crystal, space group, system, functional, remark, result, lab value
CoAg₂Cu, No. 25, -, PBEsol, -, cell volume per atom 13.9 Å³ per atom, -
Ga₂AlN₃, No. 156, external pressure of 8 GPa, CHGNet 0.3.0+D3(BJ) (machine-learned potential), -, cell volume per atom 10.7 Å³ per atom, -
Ho2Mn4Tl5, P21/m, -, PBE, -, lattice parameter along the a axis 10.54 Å; lattice parameter b 4.574 Å; c lattice constant 10.56 Å; interaxial angle β in the conventional cell 103.8 °, -
Cd₃Be₃SSe₅, No. 156, -1.5% biaxial strain parallel to (0001), PET-MAD-S 1.6+D3(BJ) (machine-learned potential), -, cell volume per atom 21.3 Å³ per atom, -
CoPdPt₂Ge₂Si₂, No. 107, -, PBEsol, -, lattice parameter along the a axis 4.776 Å; c lattice constant 9.911 Å; ρ 11.12 g/cm^3; avg. NN distance r_NN 2.415 Å; shortest Co–neighbor distance in the first coordination shell 2.283 Å; maximum first-shell bond length around cobalt 2.507 Å, -
TiNbCN, No. 160, -, PW91, -, heat of formation -1.26 eV atom⁻¹, -
Sc2TaNbN4, P-6m2, P-6m2 order with 20% unlike pairs, RPBE, doubtful: it includes the strain energy of another functional's geometry, relative energy taking the P6̄m2 atomic ordering with 40% unlike-species pairs as zero 181.1 meV/atom, -
Ru5Cu2Al7, P4/mmm, -, PET-OMat-S (machine-learned potential), without LO-TO splitting, ω_max(Γ) 392 cm^-1, -
Sc5InN6, C2/m, -, r2SCAN, doubtful: it includes the strain energy of another functional's geometry, heat of formation -1.82 eV atom⁻¹, -
Zn₄P₂S, No. 123, -, PBE+D3, doubtful, electronic DOS in a window of about ±0.2 eV centered on the Fermi energy 0.285 states/eV per atom, -
hexagonal lanthanum oxide, -, +1.6% biaxial strain parallel to (0001), r2SCAN, -, electron band mass 1.22 m_e, -
CoAl, P-6m2, -, PBE, -, magnetic moment per atom 0.32 μB per atom, -
CdS (cadmium sulfide), No. 194, under uniaxial strain of +2% in the [112̄0] direction, HSE06@PBE, -, calculated min. direct gap 1.583 eV, "unstrained CdS (wurtzite, P63mc): band gap = 2.58 eV (exciton reflectance)"
Ge2SbScTe5, P3m1, -, HSE06, -, calculated band-gap energy 0.62 eV, -
HfTiN₂, No. 187, -, LDA, doubtful, average band velocity magnitude at E_F 4.206 10⁵ m/s, -
CoNi, No. 123, +0.75% biaxial strain parallel to (001), PBEsol, -, lattice parameter along the a axis 2.462 Å; c lattice constant 10.32 Å; ρ 9.369 g/cm^3; avg. NN distance r_NN 2.444 Å; shortest Ni–neighbor distance in the first coordination shell 2.445 Å; maximum first-shell bond length around nickel 2.462 Å, -
FeSb₂ (iron diantimonide), No. 140, -, PBE, -, magnetic moment per atom 0.00 μB per atom, -
Zn₂InAl₃, No. 42, -, MACE-MPA-0 (machine-learned potential), -, lowest ω_opt(Γ) (< 0 if imaginary) 57.27 cm^-1, -
Fe₃Co₂Pd₂, No. 160, under uniaxial strain of -2.4% in the [0001] direction, LDA, -, magnetic moment per atom 1.57 μB per atom, -
SbB₃N₄, No. 44, -, rVV10, -, calculated band-gap energy 0.00 eV, -
TiTa, No. 65, "uniaxially strained by +3% along [100], zero transverse strain", EAM (force field), -, E_strained − E_unstrained 8.390 meV/atom; uniaxial normal stress (compression negative) 5.006 GPa, -
NiBrI, No. 160, -, vdW-DF-C09, -, magnetic moment per atom 0.00 μB per atom, -
spinel tin nitride, No. 227, external pressure of 3 GPa, r2SCAN, -, electron band mass 0.13 m_e, -
NaNbO3, Pm-3m, -, PBE, -, modulus of rigidity (Hill average) 103.8 GPa; VRH-averaged elastic modulus E 261.7 GPa; energy per atom referenced to the R3̄ structure 33.77 meV/atom; ν (Hill average) 0.260; polycrystalline longitudinal sound velocity 8.594 km s⁻¹, -